Computed values

When monoclinic Sn$_{2}$SiGe$_{5}$ (Cm) is calculated with HSE, the calculated direct gap E$_{g}$,dir is 0.414 eV.
When LaSc2LuO6 (P3m1) is calculated with HSE, the calculated direct gap E$_{g}$,dir is 5.308 eV.
When rhombohedral ScGaAl$_{2}$N$_{4}$ (R3m) ((0001)-plane biaxial strain: +2.25%, cell clamped out of plane) is calculated with HSE, the calculated direct gap E$_{g}$,dir is 3.622 eV.
We ran HSE on tetragonal Sc$_{3}$GaAlN$_{5}$ (I4mm) (using the Sc$_{3}$InAlN$_{5}$ cell parameters) and found that its calculated direct gap E$_{g}$,dir is 1.529 eV.
We ran PBE0 on rhombohedral InGaO$_{3}$ (R3c) ((0001)-plane biaxial strain: +1.5%, cell clamped out of plane) and found that its calculated direct gap E$_{g}$,dir is 3.939 eV. Measurements on unstrained InGaO3 (β-Ga2O3 type, C2/m) find a band gap of 3.3 eV (approximate).
When monoclinic ZrO$_{2}$ is calculated with HSE, the calculated direct gap E$_{g}$,dir is 5.258 eV. Measurements on ZrO2 (P21/c) find a smallest direct gap of 5.3 eV (monoclinic, electron energy loss spectroscopy).
When ScNiBi (F-43m) (on the lattice of YNiBi) is calculated with HSE, the calculated direct gap E$_{g}$,dir is 0.924 eV and the largest atomic spin magnetic moment is 0.000 μ_B.
When hexagonal Ga$_{2}$S$_{3}$ (+1% (11-20) biaxial strain) is calculated with GGA-PBEsol, the calculated direct gap E$_{g}$,dir is 1.695 eV. In the lab, unstrained Ga2S3 (Cc) shows a band gap of 3.4 eV.
We ran WC on rhombohedral RaSrSTe (R3m) (uniaxial strain ε = +1% along [0001]) and found that its calculated direct gap E$_{g}$,dir is 2.066 eV.
We ran DFT-LDA on In2Al2P3Sb (R3m) (+2% biaxial strain in the (11-20) plane) (remark: doubtful: the gap is so narrow that the bands may be crossed or inverted) and found that its calculated direct gap E$_{g}$,dir is 0.067 eV.
We ran MGGAC on trigonal Be$_{3}$Zn$_{3}$S$_{5}$Se (P3m1) and found that its calculated direct gap E$_{g}$,dir is 3.491 eV.
We ran r²SCAN on trigonal HfTi$_{2}$S$_{5}$Se (P3m1) (using the HfZr$_{2}$S$_{5}$Se cell parameters) and found that its calculated direct gap E$_{g}$,dir is 0.262 eV.
We ran HSE on tetragonal Sr$_{3}$AsFBr$_{2}$ (P4/mmm) and found that its calculated direct gap E$_{g}$,dir is 2.352 eV, its hole eff. mass (directional harmonic avg.) is 0.430 m_e, its isotropic shear modulus μ (Hill approximation) is 21.42 GPa, its Young's modulus (Voigt–Reuss–Hill average) is 52.73 GPa, its elastic tensor component C$_{11}$ is 80.72 GPa and its elastic tensor component C$_{12}$ is 12.73 GPa.
We ran r²SCAN0 on monoclinic BaAgSbSe$_{3}$ (P2$_{1}$/m) and found that its calculated direct gap E$_{g}$,dir is 2.162 eV.
We ran r²SCAN+SOC on Cu2BeSiS3Se (Cm) and found that its calculated direct gap E$_{g}$,dir is 1.729 eV.
We ran r²SCAN on triclinic CsHHfF$_{6}$ (P1) and found that its calculated direct gap E$_{g}$,dir is 7.934 eV.